DFT results

Crystal & Space group & System & Method & Result & measured \\
\hline
OsO2F & Imma & - & r²SCAN+rVV10 & energy width ΔE of the transparent range above the lowest plasmon resonance 0.01 eV; energy width of the hyperbolic regime 2.64 eV; chroma C* 12; L* 83; a* -3; b* value 11 & - \\
CeO₆Th₂ & P3̄m1 & - & the Bethe-Salpeter equation (on r²SCAN's bands) & BSE binding energy of the lowest singlet exciton 0.660 eV; E(first bright exciton) − E(S1) 17 meV; total oscillator strength per unit volume of the lowest-energy bright exciton 0.46 per nm³; singlet–triplet energy gap ΔEST 111.2 meV & - \\
CaGa2As2 & P63/mmc & - & r²SCAN+rVV10 & ρ 4.84 g/cm3; energy relative to the most stable decomposition products -27 meV per atom; E_coh per atom 3.66 eV atom⁻¹ & CaGa2As2 (trigonal): density = 4.793 g/cm³ (200 K, calculated from X-ray cell) \\
AgMoO2(AsO4) & Pnma & - & DFT-r2SCAN & ρ 5.26 g/cm3; energy relative to the most stable decomposition products 5 meV per atom; E_coh per atom 4.62 eV atom⁻¹ & - \\
InLiPdZn & F4̄3m & - & DFT-r2SCAN & r2SCAN electron-phonon resistivity at 300 K in the lowest-resistivity direction 6.99 μΩ·cm; maximum-to-minimum directional resistivity ratio from the r²SCAN functional 1; r2SCAN electron-phonon resistivity at 77 K in the Ziman approximation 1.37 μΩ·cm; phonon-limited (1/ρ)(dρ/dT) at T = 300 K from r2SCAN 0.353 % per K; electron transport lifetime τtr at 300 K (Drude model, r2SCAN) 10.3 fs; ħω_p (r²SCAN) 8.23 eV & - \\
double perovskite Cs₂F₆InK & - & - & DFT-r2SCAN & total (electronic + ionic) dielectric constant 8.5 & - \\
BaTe2O5 & P2/c & temperature: 300 & Boltzmann equation in r²SCAN & Tr(κL)/3 (r2SCAN, T = 300 K) 1.94 W/(m K); smallest principal value of the lattice thermal conductivity tensor at 300 K from the Boltzmann transport equation with r²SCAN 1.40 W/(m K); κL anisotropy (max/min) at 300 K from the r²SCAN phonon BTE 2.04; mean relative phonon linewidth at 300 K (BTE, r2SCAN) 3.2 %; proportion of κL due to wave-like phonon tunnelling at 300 K (Boltzmann equation, r2SCAN) 15 % & - \\
RbAuBrCl2 & C2/m & - & r²SCAN+rVV10 & calculated EP at the smallest direct gap 2.42 eV & - \\
BaH₄Pt & P4/m & - & r²SCAN+rVV10 & formation enthalpy -0.50 eV atom⁻¹ & - \\
InNaPd₂ & I4/mmm & - & r²SCAN, quasi-harmonic to first order & mean linear thermal expansion coefficient at 300 K from r2SCAN 19.4 ppm/K; average Grüneisen parameter at 300 K (r2SCAN) 2.30; r2SCAN thermal pressure coefficient at 300 K 5.36 MPa/K & - \\
In₂MnNiO₆ & R3 & - & r²SCAN+U & CBM effective mass 1.41 mₑ & - \\
In₂LiMg₂ & Cmcm & no spin & DFT-r2SCAN & formation enthalpy -0.20 eV atom⁻¹ & - \\
AlBaF₆K & P3m1 & - & DFT-r2SCAN & maximum zone-center phonon frequency without the nonanalytic correction 582 cm^-1; frequency of the most intense IR-active mode 582 cm^-1; fraction of the total IR intensity in the strongest line 40 %; maximum IR mode intensity 936 km/mol per formula unit; total integrated infrared absorption intensity per unit volume 19.17 km/mol per Å³ & - \\
Tl3SbS3 & R3m & - & DFT-r2SCAN & atomic volume 29.0 Å³ per atom & - \\
SrTl₃ & Pm3̄m & compare: mixture & RPBE & RPBE band gap 0.00 eV & - \\
SbAs & Fm-3m & - & r²SCAN+rVV10 & atomic volume 24.1 Å³ per atom & SbAs (R-3m): volume = 25.35 Å³/atom (diffraction) \\
Gd₃H₈Mg & Pm3̄m & - & DFT-r2SCAN & atomic volume 11.5 Å³ per atom & - \\
AsK₃ & P6₃/mmc & - & DFT-HSE06 & calculated Eg 0.71 eV & - \\
GaAlN2 & P3m1 & - & the Bethe-Salpeter equation (on r²SCAN's bands) & BSE binding energy of the lowest singlet exciton 0.143 eV; E(first bright exciton) − E(S1) 0.000 meV; E(first non-dark singlet) − E(S1) 0.000 meV & - \\
KSbSn & R3m & - & r²SCAN+rVV10 & CBM effective mass 0.27 mₑ & - \\
NaP₂SbSe₆ & P2₁ & - & DFT-r2SCAN & calculated Eg (direct) 2.07 eV & - \\
stannite-type Ag₂GeS₄Zn & - & - & DFT-r2SCAN & mode-averaged longitudinal polar-optical phonon energy 34 meV; ε∞ (polaron model input) 6.58; static dielectric constant used in the polaron calculation 9.4 & - \\
B₂CCaPd₂ & I4/mmm & - & DFT-PBEsol & atomic volume 12.5 Å³ per atom & - \\
AgCl₂Cs & I4̄m2 & - & r²SCAN+rVV10 & calculated Eg (direct) 3.23 eV & - \\